Calculated properties

Task: estimate the PET-OMat-S (machine-learned potential) result for Pt4AuCu (space group P4/mmm) (remark: without LO-TO splitting).
Answer: highest phonon wavenumber at q = 0 (without LO–TO splitting) 215 cm⁻¹

Task: estimate the DFT (PBEsol) result for CuAg3In4Te8 (space group R3m).
Answer: average volume per atom 32 Å3/atom

Task: estimate the SOGGA result for TaSi3C4 (space group Amm2).
Answer: electronic DOS in a window of about ±0.4 eV centered on the Fermi energy 0.275 states/eV per atom

Task: estimate the BEEF-vdW result for neutral antisite Al on the Mo sublattice (next to 9 Al and 3 Co) in Mo2CoAl9 (space group P1) (36-atom supercell, elemental reference states) (remark: doubtful: it includes the strain energy of another functional's geometry).
Answer: defect formation enthalpy ΔHf 0.0 eV

Task: estimate the DFT (r2SCAN) result for Al substituting for Sn (site 2 of 3) in La2IrSn8 (space group Cmmm) (substitution level 1/24).
Answer: lattice parameter a 6.721 Å, lattice parameter b 6.722 Å, c 12.45 Å, avg. dopant–NN distance (12 neighbors) 3.303 Å and relative change in volume per atom -0.881 %

Q: What does MS-B86bl give for neutral antisite Ge on the Fe sublattice (site 2 of 2) in Fe6GaGe (space group P-6m2) (24-atom supercell, elemental reference states) (remark: doubtful: it includes the strain energy of another functional's geometry)?
A: The defect formation enthalpy ΔHf is 0.8 eV.

Q: What does optB88-vdW give for the (0001) surface of Pt2Ag (space group P-3m1) (14.0 Å thick) (remark: doubtful)?
A: The vacuum work function is 6.1 eV.

Task: estimate the DFT (PBEsol) result for neutral antisite Ga on the As sublattice (site 3 of 3) in Ga6PAs5 (space group P-4m2) (24-atom supercell, elemental reference states).
Answer: defect formation enthalpy ΔHf 1.9 eV

Task: estimate the BEEF-vdW result for Au substituting for Pt (11-fold site) in LaPt6Ge3Si (space group P-6m2) (substitution level 1/18).
Answer: electronic DOS in a window of about ±0.4 eV centered on the Fermi energy 0.449 states/eV per atom

Q: What does r²SCAN+D3(BJ) give for Ba substituting for Ca in CaCu3O4 (space group Cmmm) (substitution level 1/4)?
A: The energy of substitution is 0.9 eV.

Task: estimate the DFT (PBEsol) result for a neutral O vacancy (site 5 of 5) in Ba2OsHO6 (space group Cm) (calculated in a cell of 30 atoms) (remark: not the ground state; doubtful: the cell isn't fully relaxed).
Answer: total magnetic moment per cell 4.994 μ_B and maximum site-projected spin moment 0.774 μ_B

Q: What does PET-MAD-S 1.6 (machine-learned potential) give for neutral antisite Se on the In sublattice in In2TeSe (space group R-3m) (28-atom supercell, elemental reference states)?
A: The defect formation enthalpy ΔHf is 1.2 eV.

Q: What does rev-vdW-DF2 give for the (110) surface of SrCaMgP2 (space group Cmc21) (8.2 Å thick)?
A: The electron affinity χ is 2.4 eV.

Q: What does DFT (r2SCAN) give for the (11-20) surface of SrCaNI (space group R-3m) (7.7 Å film)?
A: The E_vac − E_VBM is 3.4 eV.

Task: estimate the r²SCAN+D3(BJ) result for a freestanding sheet of HfSn2PtSe8 (space group Cm) (1 ML).
Answer: E_vac − E_VBM 6.0 eV

Q: What does PET-OMat-S (machine-learned potential) give for Ga2SeTe2 (space group Cm)?
A: The incompressibility is 21 GPa.
In experiments on Ga2SeTe2 (defect zincblende, aperiodic 2D vacancy structures, F-43m), the bulk modulus is 38 GPa (powder, 300 K, high-pressure X-ray diffraction in diamond anvil cell).

Task: estimate the r²SCAN+rVV10 result for neutral antisite Si on the B sublattice in YFe2BSi (space group I4mm) (25-atom supercell, elemental reference states) (remark: doubtful: it includes the strain energy of another functional's geometry).
Answer: defect formation enthalpy ΔHf -0.5 eV

Q: What does r²SCAN+rVV10+SOC give for the (010) surface of Ta3Al (space group Cmcm) (14.2 Å thick)?
A: The vacuum work function is 4.6 eV.

Task: estimate the r²SCAN+SOC result for the (100) surface of TiNbSi4 (space group C2/m) (6.8 Å thick).
Answer: vacuum work function 4.3 eV

Q: What does DFT (r2SCAN) give for the (010) surface of MgCd2SSe2 (space group Imm2) (12.6 Å thick)?
A: The electron affinity χ is 4.2 eV.

Task: estimate the DFT (PBEsol) result for a neutral Mn vacancy (next to 6 Co and 2 Ni) in Mn6Co5Ni (space group Immm) (calculated in a cell of 24 atoms).
Answer: electronic DOS in a window of about ±0.4 eV centered on the Fermi energy 0.976 states/eV per atom, spin polarization near the Fermi level 58.15 %, total magnetic moment per cell 43.66 μ_B and maximum site-projected spin moment 2.789 μ_B

Task: estimate the MS-B86bl result for a film with its surfaces parallel to the (100) planes of LaAuInGa2 (film thickness ca. 9 Å, Miller indices {100} in the underlying tetragonal lattice, Tl substitution at the outermost Ga positions).
Answer: electronic DOS in a window of about ±0.2 eV centered on the Fermi energy 0.686 states/eV per atom

Task: estimate the r²SCAN+D3(BJ)-ATM result for ZrSe2 (space group R-3m).
Answer: enthalpy of formation -1.6 eV/atom

Q: What does BEEF-vdW give for Se substituting for Te in Zr3Te2 (space group I4/mmm) (substitution level 1/10)?
A: The electronic DOS in a window of about ±0.4 eV centered on the Fermi energy is 0.755 states/eV per atom.